CaBO2(OH) (P21/c): calculated and measured properties

Volume. Calculations give 10.67 Å³/atom with the RPA on the volume (on r2SCAN's orbitals), 11.01 Å³/atom with MACE-MPA-0 (machine-learned potential), 10.95 Å³/atom with DFT-PBE and 10.58 Å³/atom with DFT-r2SCAN. Measurements give 10.61 Å³/atom (diffraction).